We ran rev-vdW-DF2 on cubic Na<sub>2</sub>LiSb [F-43m, cubic] and found that its computed E<sub>gap</sub> is 0.77 eV.
We ran r²SCAN+D3(BJ)-ATM on orthorhombic ZnGeO<sub>3</sub> [Amm2, orthorhombic] (+2.4% strain applied along the [010] axis) and found that its computed E<sub>gap</sub> is 2.06 eV.
When tetragonal MoAgZn<sub>2</sub> [P4/mmm, tetragonal] is calculated with mBEEF, the computed E<sub>gap</sub> is 0.00 eV.
We ran WC on orthorhombic MgAgTe<sub>2</sub> [Amm2, orthorhombic] and found that its computed E<sub>gap</sub> is 0.00 eV.
When monoclinic Cs<sub>2</sub>Al<sub>2</sub>As<sub>2</sub>S [C2/m, monoclinic] (pressure: 8 GPa) is calculated with B3LYP, the computed E<sub>gap</sub> is 2.80 eV.
We ran HSE06 on trigonal MgZn<sub>2</sub>As<sub>2</sub> [P-3m1, trigonal] and found that its computed E<sub>gap</sub> is 0.69 eV.
Experimentally, BaF2 (Fm-3m) has a band gap of 10.6 eV (probably a direct gap, at 298 K, by two-photon absorption). When hexagonal BaF<sub>2</sub> [P-62m, hexagonal] is calculated with HSE06, the computed E<sub>gap</sub> is 8.42 eV.
We ran HISS on cubic Pd<sub>7</sub>Cd [Fm-3m, cubic] (ε = +2.4% along [110], all other strain components zero) and found that its computed E<sub>gap</sub> is 0.00 eV.
In the lab, unstrained InGaS3 (P61) shows a band gap of 2.73 eV (imaging spectroscopic ellipsometry). When orthorhombic InGaS<sub>3</sub> [Cmc2<sub>1</sub>, orthorhombic] (biaxially strained by +1.5% in the (010) plane, cell otherwise fixed) is calculated with r²SCAN+D3(BJ), the computed E<sub>gap</sub> is 2.09 eV.
When Cd3Hg2Te5 [R3m] is calculated with HSE06, the computed E<sub>gap</sub> is 0.63 eV.
As measured, unstrained RuAs2 (Pnnm) has a band gap of 0.69 eV (powder, temperature-dependent resistivity). When löllingite-type RuAs<sub>2</sub> (+2% strain applied along the [001] axis) is calculated with PBE0 (remark: doubtful: the k-points may have missed a band edge, or a crossing of bands), the computed E<sub>gap</sub> is 1.77 eV.
When K2CaH3F [Immm] (+1% biaxial strain in the (001) plane, other dimensions held) is calculated with DD-r²SCANH, the computed E<sub>gap</sub> is 6.40 eV.
When trigonal AlPSiS [P3m1, trigonal] is calculated with HSE06+D3(BJ), the computed E<sub>gap</sub> is 1.68 eV.
We ran HSE06 on rhombohedral Ge<sub>3</sub>SnO<sub>6</sub> [R-3, rhombohedral] and found that its computed E<sub>gap</sub> is 2.02 eV.
When tetragonal AlB<sub>2</sub>N<sub>2</sub>P [I-4m2, tetragonal] (pressure: 20 GPa) is calculated with HSE06, the computed E<sub>gap</sub> is 1.85 eV.
We ran r²SCAN+D3(BJ) on monoclinic BiIn<sub>2</sub>SbTe<sub>6</sub> [Pm, monoclinic] (biaxial ε<sub>∥</sub> = -3%, (001) plane) (remark: doubtful: the gap is so narrow that the bands may be crossed or inverted) and found that its computed E<sub>gap</sub> is 0.06 eV.
We ran evGW0@r²SCAN on BaGeTeO6 [P-6c2] and found that its computed E<sub>gap</sub> is 6.01 eV.
When tetragonal CaTiCu<sub>2</sub> [P4/mmm, tetragonal] is calculated with HSE06, the computed E<sub>gap</sub> is 0.00 eV.
Measurements on unstrained InN (phase not stated) find a band gap of 0.7 eV (approximate, revised value). We ran optB88-vdW on rock-salt InN [Fm-3m, cubic] (biaxial ε<sub>∥</sub> = -2.4%, (110) plane) and found that its computed E<sub>gap</sub> is 0.00 eV.
When tetragonal Hg<sub>4</sub>Ag<sub>3</sub> [I4/mmm, tetragonal] is calculated with HSE06, the computed E<sub>gap</sub> is 0.00 eV.
We ran r²SCAN50 on monoclinic CaPb<sub>2</sub>Cl<sub>6</sub> [C2/m, monoclinic] and found that its computed E<sub>gap</sub> is 7.38 eV.
When tetragonal Rb<sub>2</sub>BiOF<sub>5</sub> [I4mm, tetragonal] is calculated with HSE06, the computed E<sub>gap</sub> is 3.93 eV.
When monoclinic CsHS [P2<sub>1</sub>/m, monoclinic] (biaxially strained by +1% in the (010) plane, cell otherwise fixed) is calculated with HLE17, the computed E<sub>gap</sub> is 4.47 eV.
When tetragonal Li<sub>2</sub>Na<sub>2</sub>STe [P4mm, tetragonal] is calculated with DD-RSH-CAM, the computed E<sub>gap</sub> is 2.44 eV.